Calculated properties

Q: What does PBEsol give for FeGa3 (space group P42/mnm)?
A: The lattice constant a is 6.176 Å and the lattice constant c is 6.459 Å.
When FeGa3 (P42/mnm) is measured, a = 6.265, c = 6.559 Å (295 K, X-ray powder diffraction).

Q: What does r²SCAN+D3 give for Cu3PS4 (space group Pmn21)?
A: The lattice constant a is 7.168 Å, the lattice constant b is 6.251 Å and the lattice constant c is 6.006 Å.
When it is measured, a = 7.282, b = 6.339, c = 6.075 Å (diffraction, on the paper's own axes).

Q: What does r²SCAN+D4 give for L10 TiAl?
A: The lattice constant a is 2.804 Å and the lattice constant c is 4.060 Å.
Experiment gives TiAl (tetragonal P4/mmm) a = 2.826, c = 4.074 Å (phase in multiphase Dy-doped Ti-Al alloy, XRD Rietveld refinement).

Q: What does HSE06+D3 give for ScAu (space group Pm-3m)?
A: The lattice constant a is 3.332 Å.
Experimentally, it has a = 3.37 Å (CsCl type, 298 K).

Q: What does r²SCAN+rVV10 give for chalcopyrite CuInSe2 (space group I-42d)?
A: The lattice constant a is 5.773 Å and the lattice constant c is 11.622 Å.
Experimentally, it has a = 5.773, c = 11.55 Å (chalcopyrite, 300 K).

Task: estimate the PBE+D3 result for rock-salt SrO (space group Fm-3m).
Answer: lattice constant a 5.149 Å
In the lab, SrO (Fm-3m) shows a = 5.15 Å (rock salt).

Task: estimate the HSE06+D3 result for ErPt2 Laves phase.
Answer: lattice constant a 7.483 Å
Experiment gives it a = 7.575 Å (diffraction).

Task: estimate the LAK result for Sc3CrO6 (space group R-3).
Answer: lattice constant a 8.836 Å and lattice constant c 10.304 Å
Experiment gives it a = 8.82, c = 10.22 Å.

Q: What does r²SCAN+D3 give for hP12-WB2 (space group P63/mmc)?
A: The lattice constant a is 2.998 Å and the lattice constant c is 13.932 Å.
In the lab, it shows a = 2.983, c = 13.879 Å (diffraction).

Q: What does revPBE give for Ni3Sn4 (space group C2/m)?
A: The lattice constant a is 12.383 Å, the lattice constant b is 4.127 Å, the lattice constant c is 5.308 Å and the cell angle β is 105.04 degrees.
In the lab, Ni3Sn4 (C2/m) shows a = 12.214, b = 4.06, c = 5.219 Å (diffraction, on the paper's own axes).

Task: estimate the RPBE result for hambergite (Be2(BO3)(OH)).
Answer: lattice constant a 4.498 Å, lattice constant b 10.106 Å and lattice constant c 12.505 Å
As measured, it has a = 4.434, b = 9.754, c = 12.231 Å (diffraction, on the paper's own axes).

Q: What does LDA give for Tl2SnS3 (space group C2/m)?
A: The lattice constant a is 22.200 Å, the lattice constant b is 3.804 Å, the lattice constant c is 7.185 Å and the cell angle β is 92.68 degrees.

Task: estimate the r²SCAN0 result for H-phase Ti2AlN.
Answer: lattice constant a 2.953 Å and lattice constant c 13.547 Å
As measured, Ti2AlN (P63/mmc) has a = 2.98, c = 13.61 Å (MAX phase).

Task: estimate the B3LYP result for La3Te4 (space group I-43d).
Answer: lattice constant a 9.852 Å
As measured, it has a = 9.626 Å (cubic Th3P4 type, 300 K, powder XRD Rietveld).

Task: estimate the revPBE+D3 result for fluorite UO2.
Answer: lattice constant a 5.390 Å
In experiments on UO2 (Fm-3m), a = 5.47 Å (cubic).

Task: estimate the vdW-DF-cx result for MgCu2-type YFe2.
Answer: lattice constant a 7.149 Å
Measurements on it find a = 7.363 Å (MgCu2 type (C15)).

Q: What does LAK give for B19 TiPt (space group Pmma)?
A: The lattice constant a is 4.641 Å, the lattice constant b is 2.802 Å and the lattice constant c is 4.896 Å.
In the lab, it shows a = 4.55 Å (powder, X-ray diffraction, on the paper's own axes).

Task: estimate the vdW-DF2 result for hexagonal CuS.
Answer: lattice constant a 3.932 Å and lattice constant c 17.154 Å
In the lab, it shows a = 3.8 Å.

Q: What does HSEsol give for antifluorite Li2Se?
A: The lattice constant a is 5.939 Å.
Experimentally, it has a = 6.01 Å (cF12).

Q: What does revPBE give for D023 ZrAl3 (space group I4/mmm)?
A: The lattice constant a is 4.035 Å and the lattice constant c is 17.411 Å.
As measured, it has a = 3.999, c = 17.283 Å.

Task: estimate the LAK result for B1 BaTe.
Answer: lattice constant a 7.154 Å
As measured, it has a = 6.99 Å (rock-salt, 298 K).

Q: What does LDA give for RuO2 (space group P42/mnm)?
A: The lattice constant a is 4.425 Å and the lattice constant c is 3.075 Å.
In the lab, it shows a = 4.51, c = 3.11 Å (tetragonal).

Q: What does r²SCAN+D3 give for Fe4O5 (space group Cmcm)?
A: The lattice constant a is 2.830 Å, the lattice constant b is 9.837 Å and the lattice constant c is 12.533 Å.
As measured, it has a = 2.891, b = 9.802, c = 12.58 Å (orthorhombic, N=3 member, X-ray diffraction, on the paper's own axes).

Task: estimate the optB86b-vdW result for B2 TlCl.
Answer: lattice constant a 3.814 Å
As measured, TlCl (Pm-3m) has a = 3.834 Å (CsCl type, 298 K).